Calculated properties

Within DFT-HSE06, TiNiGe [P6̄2m, #189] (at 20 GPa) is found to have a density of states within about 0.2 eV of the Fermi energy of 0.306 states/eV per atom.

Within optB88-vdW, LaMnTiGe₂ [I4̄m2, #119] is found to have a density of states within about 0.2 eV of the Fermi energy of 0.622 states/eV per atom, an electron spin polarization in an energy window around E_F of -40.60 % and a maximum spin magnetic moment on a single atom of 2.336 μ_B.

Within DFT-r2SCAN, ScIr₂Al [Fm3̄m, #225] (on the lattice of ScIr2Cd) is found to have a Poisson's ratio (Hill) of 0.235, a polycrystalline longitudinal elastic wave velocity v_l of 4.554 km s⁻¹, a polycrystalline shear wave velocity of 2.679 km s⁻¹ and a θ_D^el of 346.3 K.

Within HSE12, Pd₂AuAgSn₄ [P3̄m1, #164] (+1.5% uniaxial strain along [0001]) is found to have a density of states within about 0.2 eV of the Fermi energy of 0.274 states/eV per atom and a uniaxial tensile stress (negative in compression) of 1.751 GPa.

Ba2BiTaO6 [R-3] was studied in DFT-PBEsol, where its V/N equals 15.6 Å^3/atom.

Within DFT-r2SCAN, Y₆AgIn₅ [Cmmm, #65] (-0.8% uniaxial strain along [001]) is found to have a V/N of 26.1 Å^3/atom.

Within DFT-PBEsol, Mn₃FeNi₂ [P4/mmm, #123] is found to have a lattice parameter along the a axis of 2.851 angstrom, a cell length c of 8.434 angstrom, a theoretical density of 8.190 g cm⁻³ and a mean nearest-neighbour distance of 2.450 angstrom.

Within DFT-HSE06, ordered In₀.₂Al₀.₈P₀.₂Sb₀.₈ [I4̄, #82] (at 1 GPa) is found to have a bulk modulus B of 64 GPa.

ordered In₀.₅Al₀.₅P₀.₂₅As₀.₇₅ [Cmmm, #65] (at 8 GPa) was studied in DFT-r2SCAN, where its longest In–X distance (X = first-shell neighbor) equals 2.679 angstrom and its (V − V_0)/V_0 equals -7.678 %.

GeGaBiSe [P3m1] was studied in BEEF-vdW (remark: doubtful), where its hole effective mass (harmonic mean over directions) equals 0.301 m_0.

MgIrF₆ [R3̄, #148] was studied in DFT-r2SCAN, where its theoretical density equals 5.507 g cm⁻³, its mean nearest-neighbour distance equals 1.947 angstrom, its cell length c equals 13.67 angstrom and its avg. NN distance at the Mg site (6 neighbors) equals 1.983 angstrom.

Cr3Ni [Pm-3n] was studied in r2SCAN+rVV10, where its density of states within about 0.2 eV of the Fermi energy equals 1.383 states/eV per atom.

Within DFT-r2SCAN, TiPtSi₂ [Pmmm, #47] (-3% uniaxial strain along [010]) is found to have a lattice parameter along the a axis of 3.554 angstrom, a lattice parameter b of 3.688 angstrom, a cell length c of 4.322 angstrom, a theoretical density of 8.766 g cm⁻³, a mean nearest-neighbour distance of 2.561 angstrom and a min. Ti–1NN distance of 2.561 angstrom.

Within DFT-PBEsol, SrCoNi₄ [P6̄m2, #187] is found to have an E_form of 0.07 eV per atom.

Within DFT-PBEsol, NiAg₄Al₅ [P3m1, #156] is found to have a density of states within about 0.2 eV of the Fermi energy of 0.370 states/eV per atom.

In the lab, unstrained As2S3 (P-1) shows a volume of 24.42 Å³/atom (diffraction). arsenious sulfide (As₂S₃) [P1̄, #2] (+2% biaxial strain in the (001) plane) was studied in r2SCAN+D3(BJ), where its V/N equals 25.4 Å^3/atom.